DFT results

[PET-OMat-S (machine-learned potential)] monoclinic Co4Ge7Si (C2), +1.5% axial strain in the [100] direction: volume = 14.5 Å³/atom
[DFT-PBEsol] LiNbO3-type MgSnO3, pressure: 5 GPa: calculated band gap = 2.63 eV [observed: MgSnO3 (phase not stated): optical gap = 3.38 eV (film, direct allowed, spray-deposited from 1:1 Mg:Sn solution, annealed at 500 C, Tauc plot)]
[WC] V4Co7Ge6 (Im-3m): density of states within about 0.4 eV of the Fermi level = 1.017 states/eV per atom, spin polarisation near the Fermi level = 39.46 %, largest spin moment on one atom = 0.829 μB
[DFT-PBEsol] In6P5As (Pm): formation energy = -0.20 eV/atom
[DFT-PBEsol] cubic SrTiO3 (Pm-3m), +2% uniaxial strain along [110] (remark: without LO-TO splitting): highest zone-center phonon = 534 cm-1 [observed: unstrained SrTiO3 (cubic perovskite, Pm-3m): highest zone-centre phonon = 546 cm⁻¹ (earlier experimental reports)]
[DFT-PBEsol] cubic NiPt (Pm-3m): density = 16.54 g/cm³, mean distance to the nearest neighbour = 2.548 Å, lattice constant a = 2.943 Å, mean distance from the Pt site to its 8 nearest neighbours = 2.548 Å
[revPBE+D3(BJ)] tetragonal Cu2GaBTe4 (I-4) (remark: doubtful): electron effective mass = 0.21 m_e
[DFT-PBEsol] tetragonal HfTi3S8 (P4/mmm), pressure: 5 GPa: lattice constant a = 4.169 Å, lattice constant c = 11.79 Å, density = 4.687 g/cm³, mean distance to the nearest neighbour = 2.544 Å, mean distance from the Ti site to its 8 nearest neighbours = 2.540 Å
[PET-OMat-S (machine-learned potential)] zinc-blende ZnSe (F-43m), -1% biaxial strain in the (001) plane: energy relative to the unstrained cell = 1.121 meV/atom, mean in-plane stress, positive in tension = -0.762 GPa
[DFT-PBEsol] CsTlCl3 (Fm-3m): electron effective mass = 0.26 m_e
[DFT-PBEsol] LiNbO3 (C2/m): formation energy = -2.61 eV/atom [observed: LiNbO3 (R3c): formation enthalpy = -1338 kJ/mol]
[PW91] rhombohedral Ga3InO6 (R3): calculated smallest direct gap = 2.004 eV [observed: In0.5Ga1.5O3 (alloy, monoclinic beta-Ga2O3 type (dominant), C2/m): band gap = 4.55 eV (film)]
[MACE-MPA-0 (machine-learned potential)] monoclinic MgHg5S3Se3 (Pm) (remark: without LO-TO splitting): highest zone-center phonon = 298 cm-1
[rSCAN] monoclinic SnGe2SiS5 (Cm) (remark: doubtful: it includes the strain energy of another functional's geometry): formation energy = -0.28 eV/atom
[PBE+D3(BJ)] monoclinic Hf4S5Te3 (Pm), +3% axial strain in the [010] direction: density of states within about 0.4 eV of the Fermi level = 0.111 states/eV per atom, energy relative to the unstrained cell = 5.715 meV/atom, uniaxial stress, positive in tension = 2.746 GPa
[revTPSS] zincblende CuCl: bulk modulus = 56 GPa [observed: bulk modulus = 39.33 GPa (zincblende, single crystal, adiabatic, ultrasonic pulse)]